First-principles data

NaNbSe2 (sodium niobium selenide) [P6_3/mmc]
functional: HSEsol
cell volume per atom: 19.7 Å³ per atom
expt.: volume 20.10 Å³/atom (diffraction)

vacancy-ordered double perovskite PtRb2Br6
functional: r2SCAN meta-GGA
cell volume per atom: 32.4 Å³ per atom

ThCu2As2 (thorium copper arsenide) [P-3m1]
functional: r2SCAN meta-GGA
cell volume per atom: 19.8 Å³ per atom

CsNiPdF5 (cesium nickel palladium fluoride) [Imma]
functional: r2SCAN+rVV10
cell volume per atom: 15.6 Å³ per atom

PdSnF8 (palladium tin fluoride) [C2]
functional: r2SCAN meta-GGA
cell volume per atom: 12.8 Å³ per atom

Ba2CaWO6 [R-3]
functional: r2SCAN meta-GGA
cell volume per atom: 14.8 Å³ per atom
expt.: Ba2CaWO6 (I4/m): volume 14.81 Å³/atom (diffraction)

Rb2LiLuF6 [R-3m]
functional: HSE06 hybrid DFT
cell volume per atom: 16.6 Å³ per atom

Ca2BN5 [C2/m]
functional: r2SCAN+rVV10
cell volume per atom: 15.0 Å³ per atom

AgBa2TeO6 [I4/mmm]
functional: r2SCAN meta-GGA
cell volume per atom: 14.7 Å³ per atom

CsWBr6 [R-3]
functional: r2SCAN+rVV10
cell volume per atom: 32.0 Å³ per atom

YTiSi [P4/nmm]
functional: r2SCAN+rVV10
cell volume per atom: 20.5 Å³ per atom

Ti2AsO [P6_3/mmc]
functional: GGA-PBE
cell volume per atom: 13.2 Å³ per atom

Na2PdBr5 [C2/c]
functional: r2SCAN+rVV10
cell volume per atom: 27.2 Å³ per atom

HCl3O [P2_1/c]
functional: r2SCAN+D4
cell volume per atom: 22.3 Å³ per atom

SnICl [Pmn2_1]
functional: r2SCAN+rVV10
cell volume per atom: 31.7 Å³ per atom

BaInPbH (barium indium lead hydride) [P3m1]
functional: r2SCAN meta-GGA
cell volume per atom: 27.7 Å³ per atom

Ca4Ag4Ga intermetallic [I4/mmm]
functional: GGA-PBEsol
cell volume per atom: 25.4 Å³ per atom

MgCs2SiS4 [C2]
functional: GGA-PBE
cell volume per atom: 33.2 Å³ per atom

Ni2AlSi (nickel aluminum silicide) [P6_3/mmc]
functional: r2SCAN meta-GGA
cell volume per atom: 12.0 Å³ per atom

La2SnS5 [Pbam]
functional: r2SCAN+rVV10
cell volume per atom: 22.5 Å³ per atom

KPdOsCl7 (potassium palladium osmium chloride) [P4_2/mmc]
functional: r2SCAN meta-GGA
cell volume per atom: 25.1 Å³ per atom

Li2BeF4 [Pnma]
functional: r2SCAN+rVV10
cell volume per atom: 8.9 Å³ per atom
expt.: Li2BeF4 (R-3): volume 10.82 Å³/atom (diffraction)

BaPdSn2 [Cmcm]
functional: r2SCAN meta-GGA
cell volume per atom: 27.8 Å³ per atom

Fe3PtC (iron platinum carbide) [Pm-3m]
functional: r2SCAN meta-GGA
cell volume per atom: 11.5 Å³ per atom